Q: What does RPA@r2SCAN give for cubic CuPt₂Zn in Fm-3m (remark: doubtful: it includes the strain energy of another functional's geometry)?
A: The formation energy is -0.42 eV/atom.

Task: estimate the DFT (r2SCAN) result for monoclinic CoFe₃Mn₂ in C2/m (-1.6% biaxial strain in the (001) plane).
Answer: density of states N(E) averaged over approximately EF ± 0.2 eV 1.379 states/eV per atom, degree of spin polarisation around EF 3.81 % and largest on-site spin moment 2.398 μB

Q: What does G0W0+BSE give for hexagonal Bi₂O₉Si₃ in P6₃/m?
A: The electron–hole binding energy of the lowest direct excitonic state is 0.619 eV and the n_BSE(589 nm) is 1.878.

Q: What does DFT (LDA) give for tetragonal HfO₆PbSn₂ in P4mm?
A: The theoretical band-gap energy is 1.79 eV.

Q: What does HISS give for hexagonal SeV in P6₃/mmc (-2.4% biaxial strain in the (10-10) plane) (remark: not the ground state)?
A: The largest on-site spin moment is 2.734 μB.

Task: estimate the DFT (r2SCAN) result for tetragonal As₂GaNi₇ in I4/mmm (+1% biaxial strain in the (001) plane).
Answer: strain along the (001) plane normal -1.433 %

Task: estimate the HISS result for Cu3Au-type Ir₃Ti (at 2 GPa).
Answer: theoretical band-gap energy 0.00 eV

Q: What does DFT (r2SCAN) give for tetragonal CsI₃Li₂ in P-4m2?
A: The atomic volume is 38.2 A^3/atom.

Q: What does PET-OMat-S (machine-learned potential) give for LaY3Co2In2 in Cm?
A: The atomic volume is 24.8 A^3/atom.

Task: estimate the PBEsol+DMFT result for rhombohedral LiNbS₃ in R-3.
Answer: largest screened d-shell local moment in the paramagnetic phase 0.071 μB and maximum equal-time d-shell moment 1.618 μB

Task: estimate the r2SCAN+rVV10 result for tetragonal ordered FeS₀.₂₅Te₀.₇₅ in P4mm.
Answer: magnetic moment per atom 1.39 μB/atom

Task: estimate the PBEsol+DMFT result for tetragonal FeSnY in P4/nmm (on the lattice of YFeGe).
Answer: largest screened d-shell local moment in the paramagnetic phase 0.670 μB, maximum equal-time d-shell moment 1.842 μB and quasiparticle mass enhancement 1.605

Q: What does r2SCAN+rVV10 give for tetragonal AuBa₆Zn in I4/mmm?
A: The formation energy is -0.23 eV/atom.

Task: estimate the DFT (LDA) result for monoclinic ordered LiSn₀.₅Ge₀.₅S₂ in Cm.
Answer: formation energy -0.90 eV/atom

Task: estimate the r2SCAN+D3(BJ) result for monteponite (CdO).
Answer: compression modulus 154 GPa
In experiments on it, the bulk modulus is 147 GPa (powder, high-pressure X-ray diffraction).

Q: What does PET-OMat-S (machine-learned potential) give for rhombohedral Cl₆In₂KTi in R3?
A: The formation energy is -1.53 eV/atom.

Q: What does DFT (r2SCAN) give for orthorhombic Bi₂GeS₂Te₂ in Imm2?
A: The atomic volume is 30.6 A^3/atom.

Task: estimate the PET-OMAD-S (machine-learned potential) result for monoclinic ordered GaAs₀.₁₂₅P₀.₃₇₅Sb₀.₅ in C2.
Answer: atomic volume 24.2 A^3/atom

Task: estimate the DFT (LDA) result for rhombohedral F₆GeTe in R-3 (at 15 GPa).
Answer: average electron effective mass 0.88 m_e

Q: What does PBEsol+DMFT give for infinite-layer YNiO2 in P4/mmm?
A: The largest screened d-shell local moment in the paramagnetic phase is 0.735 μB, the maximum equal-time d-shell moment is 1.071 μB and the quasiparticle mass enhancement is 9.786.

Task: estimate the DFT (PBEsol) result for tetragonal Se₂TeZn₃ in I-4m2.
Answer: optical extinction coefficient at a wavelength of 193 nm 2.229

Q: What does SOGGA give for cubic NiRhTe in F-43m (remark: without LO-TO splitting)?
A: The highest Γ-point phonon frequency is 235 cm-1.

Task: estimate the hybrid DFT (HSE06) result for tetragonal CaFeNiSi₂ in I-4m2 (-1% biaxial strain in the (001) plane).
Answer: total energy per atom referenced to zero strain 2.618 meV atom⁻¹ and mean in-plane stress (negative in compression) -2.832 GPa

Q: What does SCAN give for AgAlSnSe4 in I-4?
A: The average electron effective mass is 0.19 m_e.